Calculated properties

| formula | space group | system | experimental value | theory | remark | formation energy [eV/atom] |
|---|---|---|---|---|---|---|
| rhombohedral AlGa2N3 | R3 | - | - | DFT-r2SCAN | - | -0.98 |
| rock-salt GaSb | - | - | GaSb (F-43m): formation enthalpy -41.9 kJ/mol | PBE+D3(BJ) | doubtful: it includes the strain energy of another functional's geometry | 0.02 |
| orthorhombic Al2AsO8P | P222 | - | - | PBE+D3(BJ) | - | -1.98 |
| In3Al3N2Sb4 | P3m1 | - | - | MACE-MPA-0 (machine-learned potential) | - | 0.09 |
| α-quartz O2Si | P3_221 | - | formation enthalpy -910.6 kJ/mol (298.15 K, CODATA key value) | DFT-PBEsol | doubtful: it includes the strain energy of another functional's geometry | -2.77 |
| tetragonal CuEuO4Sr | I4mm | - | - | DFT (LDA) | - | -2.38 |
| Ge2Ga2O5 | P-3m1 | - | - | MACE-MPA-0 (machine-learned potential) | doubtful: it includes the strain energy of another functional's geometry | -1.32 |
| hexagonal NRe2 | P6_3/mmc | - | NRe2 (phase not stated): formation enthalpy 1 kcal/mol, or 0.0145 eV/atom (298 K) | DFT-PBE | - | 0.02 |
| rhombohedral GeMg2O6Sn | R3 | - | - | DFT-r2SCAN | doubtful: it includes the strain energy of another functional's geometry | -2.31 |
| monoclinic GePdPt3Si3 | Pm | - | - | DFT (LDA) | - | -0.66 |
| cubic KLaNbO6Ti | F-43m | - | - | DFT-PBEsol | - | -2.98 |
| orthorhombic IrSi2Zr | Pmc2_1 | - | - | DFT (LDA) | - | -0.63 |
| hexagonal AlBNP | P-6m2 | - | - | DFT (LDA) | - | -0.59 |
| tetragonal HfO6SnSr2 | I4/m | - | - | TPSS | - | -2.92 |
| orthorhombic CoIrSi2 | Pmc2_1 | - | - | DFT-r2SCAN | doubtful: it includes the strain energy of another functional's geometry | -0.58 |
| tetragonal Ge2O6TiZr | P4/mmm | - | - | DFT (LDA) | - | -2.34 |
| hexagonal BaIr6Si4Zr | P6/mmm | - | - | DFT-PBEsol | - | -0.66 |
| trigonal C8Si7Zr | P3m1 | - | - | DFT-r2SCAN | - | -0.26 |
| rutile (O2Ti) | - | - | formation enthalpy -944.75 kJ/mol (rutile, 298.15 K, oxygen combustion calorimetry) | DFT-r2SCAN | doubtful: it includes the strain energy of another functional's geometry | -3.36 |
| rhombohedral AsLi2O6Ta | R3 | - | - | PW91 | doubtful: it includes the strain energy of another functional's geometry | -2.09 |
| tetragonal CN2Zr3 | I4/mmm | - | - | DFT-PBEsol | - | -1.66 |
| monoclinic As2In3P | C2 | C2 order with 56% unlike pairs | - | DFT-r2SCAN | - | -0.39 |
| trigonal Al3As5In3P | P3m1 | - | - | PET-OMat-S+D3(BJ) (machine-learned potential) | - | -0.27 |
| monoclinic O6Pb2RuSn | C2/m | - | - | DFT-PBEsol | - | -1.23 |
| BaNiO3-type BaSe3Zr | - | - | - | optB86b-vdW | doubtful: it includes the strain energy of another functional's geometry | -1.66 |
| cubic Ga2MnNi | Fm-3m | - | - | MACE-MPA-0 (machine-learned potential) | - | -0.19 |
| orthorhombic PdSi2Ti | Pmn2_1 | - | - | DFT-PBEsol | - | -0.61 |
| hexagonal PZr | P6_3/mmc | - | - | DFT-PBEsol | - | -1.50 |
| monoclinic AlGaN2 | Cm | - | - | MACE-MPA-0 (machine-learned potential) | - | -1.00 |
| ReSSe | P-6m2 | - | - | DFT-r2SCAN | doubtful: it includes the strain energy of another functional's geometry | -0.22 |
| TiPt3Si3Ge | Pm | - | - | DFT-PBEsol | doubtful: it includes the strain energy of another functional's geometry | -0.61 |
| PdZrP2 | P4/nmm | - | - | DFT-PBE | - | -0.84 |